DFT results

r2SCAN+rVV10 run on K₂TcBr₆ (P2₁/c) finished: atomic volume = 30.3 Å³ per atom
DFT-r2SCAN run on BaReO3 (Pn-3) finished: atomic volume = 14.3 Å³ per atom
r2SCAN+D4 run on S2OCl6 (P1) finished: atomic volume = 28.8 Å³ per atom
DFT-r2SCAN run on GdPd7 (Fm-3m) finished: atomic volume = 16.1 Å³ per atom
r2SCAN+U+rVV10 run on K3MnThCl9 (R-3) finished: atomic volume = 28.8 Å³ per atom
r2SCAN+rVV10 run on monoclinic germanium arsenide (C2/m) finished: atomic volume = 23.6 Å³ per atom
r2SCAN+U run on NiFe₂TiO₆ (R3) finished: atomic volume = 10.1 Å³ per atom
r2SCAN+rVV10 run on GaTcI3Cl4 (P21/m) finished: atomic volume = 30.3 Å³ per atom
DFT-r2SCAN run on PaPS (I4/mmm) finished: atomic volume = 19.4 Å³ per atom
r2SCAN+rVV10 run on Th₆Bi₂Sb (I4/mmm) finished: atomic volume = 31.2 Å³ per atom
r2SCAN+rVV10 run on Cs2MnAt4 (I-42m) finished: atomic volume = 48.8 Å³ per atom
DFT-PBE run on NaNbB₄ (Immm) finished: atomic volume = 10.1 Å³ per atom
HSEsol run on Rb₃Au₃Sb₂ (R3̄m) finished: atomic volume = 32.6 Å³ per atom; vs experimental value: volume = 32.49 Å³/atom (diffraction)
DFT-r2SCAN run on Ca2MgTeO6 (P21/c) finished: atomic volume = 11.7 Å³ per atom
r2SCAN+U run on Cs₂K₂Ti₃F₁₂ (C2/m) finished: atomic volume = 15.8 Å³ per atom
DFT-HSE06 run on BaAgSeF (P4/nmm) finished: atomic volume = 22.6 Å³ per atom
DFT-r2SCAN run on TiFeBN (Cmcm) finished: atomic volume = 8.8 Å³ per atom
DFT-PBE run on Cs5Sr2Sb3 (I4/mmm) finished: atomic volume = 50.0 Å³ per atom
DFT-r2SCAN run on BaNiCuP2 (I-4m2) finished: atomic volume = 18.8 Å³ per atom
DFT-PBE run on V₂Os₅AlB₂ (P4/mbm) finished: atomic volume = 12.5 Å³ per atom
r2SCAN+U run on Fe₂Mo₂O₉ (I4/m) finished: atomic volume = 21.8 Å³ per atom
r2SCAN+rVV10 run on In(TeO₃)Cl (P2₁/c) finished: atomic volume = 16.4 Å³ per atom; vs experimental value: volume = 16.45 Å³/atom (293 K, diffraction)
HSEsol run on LuGeCl₇ (P3̄) finished: atomic volume = 35.1 Å³ per atom
r2SCAN+rVV10 run on AgBiSBr₂ (Cmcm) finished: atomic volume = 25.8 Å³ per atom